First-principles data

Within DFT (LDA), L21 Co2VSi is found to have a net magnetic moment of 0.48 μB per atom.
Within DFT-r2SCAN, In3GaN4 (space group Pm, monoclinic) (shear strain of +3.6% between the [010] and [100] directions) (remark: without LO-TO splitting) is found to have a highest zone-center phonon frequency of 624 cm⁻¹.
B2 nickel monoaluminide was studied in DFT-PBE, where its density of states within about 0.2 eV of the Fermi level equals 0.427 states/eV per atom, its mean Fermi velocity equals 6.875 10⁵ m/s and its energy relative to the P213 structure equals -25.57 meV/atom.
Within revPBE, an isolated sheet of BiSb3S6 is found to have an electron affinity of 4.93 eV.
Within BLYP, YBiCr2O6 (space group R3, rhombohedral) (+3.6% (0001) biaxial strain) is found to have a largest spin moment on one atom of 2.813 μB.
Within GFN1-xTB (tight binding), AgCuBr2 (space group P3m1, trigonal) is found to have a volume of 27.7 Å³ per atom.
Rb2NaAgTi2O6 (space group C2, monoclinic) was studied in r2SCAN+rVV10 (remark: doubtful), where its hole mass (harmonic mean over directions) equals 5.270 m_e.
PbSiC2 (space group P3m1, trigonal) was studied in r2SCAN+rVV10 (remark: without LO-TO splitting), where its highest zone-center phonon frequency equals 812 cm⁻¹.
Within DFT-PBE, rhombohedral barium titanate is found to have a volume of 13.5 Å³ per atom. In experiments on BaTiO3 (R3m), the volume is 12.85 Å³/atom (diffraction).
Co3O4 (space group Fd-3m) was studied in DFT-HSE06 (remark: doubtful: the run may have ended in a false, metastable or unconverged electronic or spin state), where its net magnetic moment equals 0.43 μB per atom.
Au2WS4 (space group P222, orthorhombic) was studied in PET-MAD-S 1.6 (machine-learned potential) (remark: doubtful: it includes the strain energy of another functional's geometry), where its energy relative to the P-42m order equals 57.98 meV/atom.
Within DFT (LDA), BiNbBr8 (space group C2/m, monoclinic) (remark: doubtful: it includes the strain energy of another functional's geometry) is found to have a formation energy of -1.04 eV per atom.
Within DFT-PBE, ReCrO4 (space group Immm, orthorhombic) is found to have a density of states within about 0.4 eV of the Fermi level of 0.357 states/eV per atom and a largest spin moment on one atom of 2.452 μB. In experiments on ReCrO4 (C2/m), the ordered moment is 1.91 μB (for Cr, 2 K, neutron powder diffraction).
Within PBE+U, Sr4Fe6SeO16 (space group Fmm2, orthorhombic) is found to have a lattice constant a of 13.83 Å, a lattice constant b of 13.85 Å and a lattice constant c of 9.872 Å.
CrAu4 (space group I4/m) was studied in DFT-PBE, where its density of states within about 0.2 eV of the Fermi level equals 0.492 states/eV per atom, its spin polarisation near the Fermi level equals 27.00 %, its largest spin moment on one atom equals 3.548 μB, its Drude plasma energy (mean over directions) equals 5.585 eV, its Drude plasma energy (in the basal plane) equals 5.639 eV and its Drude plasma energy (along c) equals 5.475 eV. Experimentally, it has an ordered moment of 3.2 μB (Au4X structure, for Cr, literature magnetic measurement).
BaSr2Ru3O9 (space group Cmmm, orthorhombic) was studied in SevenNet-l3i5 (machine-learned potential), where its shear modulus (Hill average) equals 61.64 GPa, its Young's modulus (Hill average) equals 164.4 GPa, its Poisson's ratio (Hill average) equals 0.333, its longitudinal speed of sound in a polycrystal equals 6.153 km/s, its transverse speed of sound in a polycrystal equals 3.076 km/s and its elastic Debye temperature equals 437.9 K.
Within PBE0@PBE, Al3GaO6 (space group R3) is found to have a theoretical band gap of 7.42 eV. Measurements on Al3GaO6 (alloy, R-3c) find a band gap of 7.88 eV (film, XPS energy-loss onset).
Within DFT-PBE, Pt2Fe3 (space group C2/m, monoclinic) (using the Mn2Fe3 cell parameters) is found to have a density of states at the Fermi level of 1.125 states/eV per atom, a spin polarisation near the Fermi level of 27.70 % and a largest spin moment on one atom of 2.302 μB.
VBr2 (space group P-3m1) was studied in LDA (VWN) (remark: not the ground state), where its mean electron effective mass equals 0.98 electron masses.
Within DFT-PBEsol, Ga3AlAs4 (space group Pmm2, orthorhombic) (uniaxial [100] strain of +1%) is found to have a volume of 22.9 Å³ per atom.
Within DFT-PBEsol, CoS2 (space group Pa-3) (at 1.5 GPa) is found to have a volume of 13.0 Å³ per atom. As measured, CoS2 (Pa-3) at ambient pressure has a volume of 14.16 Å³/atom (295 K, diffraction).
MgGePb2N4 (space group Aem2, orthorhombic) was studied in optB88-vdW, where its density of states within about 0.4 eV of the Fermi level equals 0.285 states/eV per atom and its energy relative to the I-4 order equals 8.678 meV/atom.
ScBa2TaO6 (space group P4/mmm, tetragonal) (ordered P4/mmm structure with 67% unlike-atom pairs) was studied in SevenNet-0 (machine-learned potential), where its transverse speed of sound in a polycrystal equals 3.535 km/s and its elastic Debye temperature equals 479.9 K.
A sheet of InSe was studied in DFT-r2SCAN, where its electron affinity equals 3.55 eV.